Calculations on beta-BeI$_2$ with HSE06+D3 yield a lattice constant a of 11.877 Å and a lattice constant c of 21.127 Å. Measurements on BeI2 (I41/acd) find a = 12.19, c = 21.325 Å (diffraction).